Simulation summary

We ran HSE on rhombohedral octalithium stannate (space group R3̄, No. 148) and found that its theoretical minimum direct band gap is 6.03 eV, its theoretical SOC-corrected band gap is 5.99 eV, its mass per unit volume is 3.46 g/cm^3 and its decomposition energy ΔEd (compound minus competing phases) is -18 meV/atom. When Sr3Zr2O7 (space group Ccce) is calculated with HSE, the theoretical minimum direct band gap is 5.51 eV, the mass per unit volume is 5.25 g/cm^3 and the decomposition energy ΔEd (compound minus competing phases) is 13 meV/atom. We ran HSE on monoclinic As2 Mg4 O9 (space group P2₁/c, No. 14) and found that its theoretical minimum direct band gap is 5.34 eV. We ran HSE on K2ZnSnSe4 (space group I-42m) and found that its theoretical minimum direct band gap is 2.81 eV, its theoretical SOC-corrected band gap is 2.67 eV, its mass per unit volume is 4.27 g/cm^3 and its decomposition energy ΔEd (compound minus competing phases) is 16 meV/atom. As measured, La1 O1 Sb1 Se2 (P4/nmm) has a band gap of 1.0 eV (powder, diffuse reflectance). We ran HSE on tetragonal La1 O1 Sb1 Se2 (space group P4/nmm, No. 129) and found that its theoretical minimum direct band gap is 0.16 eV and its theoretical SOC-corrected band gap is 0.00 eV. We ran HSE on tetragonal Cs2 F4 Sr1 (space group I4/mmm, No. 139) and found that its theoretical minimum direct band gap is 7.72 eV. We ran HSE on Cu2HgSiSeS3 (space group Cm) and found that its theoretical minimum direct band gap is 1.46 eV, its theoretical SOC-corrected band gap is 1.46 eV, its mass per unit volume is 5.43 g/cm^3 and its decomposition energy ΔEd (compound minus competing phases) is 19 meV/atom. When monoclinic Ba5 O6 Sr1 (space group C2/m, No. 12) is calculated with HSE, the theoretical minimum direct band gap is 3.48 eV and the theoretical SOC-corrected band gap is 3.44 eV. When rhombohedral Au3 Rb3 Sb2 (space group R3̄m, No. 166) is calculated with r2SCAN+rVV10, the theoretical minimum direct band gap is 1.45 eV. When tetragonal Ca1 O9 Sr2 Zr3 (space group P4/mmm, No. 123) is calculated with HSE, the theoretical minimum direct band gap is 5.30 eV. In experiments on BiVO4 (Pbcn), the density is 6.69 g/cm³ (pucherite). We ran HSE on pucherite (bismuth vanadate) and found that its theoretical minimum direct band gap is 3.92 eV, its mass per unit volume is 6.67 g/cm^3 and its decomposition energy ΔEd (compound minus competing phases) is 19 meV/atom. We ran r2SCAN+U on Li4Mn3OF11 (space group P1) and found that its theoretical minimum direct band gap is 1.25 eV. We ran HSE on cubic Er1 O6 Sm3 (space group Ia3̄, No. 206) (remark: 4f levels left out) and found that its theoretical minimum direct band gap is 5.11 eV. We ran HSE on monoclinic Ir2 O6 Sb1 (space group C2/m, No. 12) and found that its theoretical minimum direct band gap is 1.28 eV. We ran HSE on monoclinic O5 Pb1 Sn3 (space group P2₁, No. 4) and found that its theoretical minimum direct band gap is 0.24 eV and its theoretical SOC-corrected band gap is 0.26 eV. We ran HSE on RuGa2 (space group Fddd) and found that its theoretical minimum direct band gap is 1.50 eV.